compound & space group & system & measured & theory & remark & result \\
\hline
PbSnCd2Se4 & No. 160 & - & - & SG4 & doubtful: it includes the strain energy of another functional's geometry & ΔEf -0.47 eV/atom \\
Co4Cu5Ni & No. 10 & under uniaxial strain of +1.6% in the [100] direction & - & PET-OMat-S (machine-learned potential) & - & volume per atom 11.4 A^3/atom \\
Pd3WSSe4 & No. 156 & - & - & r²SCAN+rVV10 & - & ΔEf -0.01 eV/atom \\
SrCuZnGe2 & No. 119 & - & - & GGA-PBEsol & - & DOS within ~0.2 eV of EF 0.234 states/eV per atom; Voigt–Reuss–Hill shear modulus 45.52 GPa; Hill Young's modulus EH 113.2 GPa; elastic constant C11 142.3 GPa; elastic constant C12 27.68 GPa; elastic constant C13 47.25 GPa \\
Be2STe & No. 26 & - & - & GGA-PBEsol & - & volumetric mass density 4.112 g cm⁻³; average nearest-neighbor distance 2.192 Å; unit-cell edge length a 3.698 Å; unit cell dimension b 6.385 Å; unit-cell edge length c 6.079 Å; average of the 4 shortest interatomic distances from the Be site 2.274 Å \\
Ti4RuAu & No. 123 & under uniaxial strain of +3.6% in the [001] direction & - & HSE & - & calculated bandgap 0.00 eV \\
La3Ni2N6 & I4/mmm & - & - & GGA-PBEsol & - & volume per atom 12.9 A^3/atom \\
YTeF & No. 194 & under uniaxial strain of +3.6% in the [11-20] direction & - & GLLB-SC & - & calculated bandgap 1.35 eV \\
Ir2Co3PtAl2 & No. 47 & - & - & GGA-PBEsol & - & wavenumber of the lowest-lying optical phonon at the Brillouin zone centre (negative if imaginary) 88.08 cm-1 \\
CrCo3Sb4 & No. 164 & parallel magnetic moments & - & GGA-PBEsol & - & volume per atom 17.0 A^3/atom \\
Pt5Ga3 & No. 55 & - & Pt5Ga3 (Cmmm): volume 14.74 Å³/atom (diffraction) & r²SCAN & - & volume per atom 14.9 A^3/atom \\
Cu4Ag5 & No. 139 & - & - & EAM (force field) & - & wavenumber of the lowest-lying optical phonon at the Brillouin zone centre (negative if imaginary) 70.21 cm-1 \\
Ba2CaAu & No. 59 & under biaxial strain of -2.4% in the (100) plane & - & r²SCAN & - & DOS within ~0.2 eV of EF 1.102 states/eV per atom; strain energy per atom 4.154 meV per atom; average of the two in-plane principal stresses (tension taken as positive) -0.622 GPa \\
Pd2GeS6 & C2/m & - & - & r²SCAN & - & calculated bandgap 0.62 eV \\
strontium subnitride (Sr2N) & No. 166 & - & - & r²SCAN & doubtful: it includes the strain energy of another functional's geometry & ΔEf -0.69 eV/atom \\
Zn7HgSe7Te & P3m1 & - & - & HSE & doubtful: it includes the strain energy of another functional's geometry & ΔEf -0.74 eV/atom \\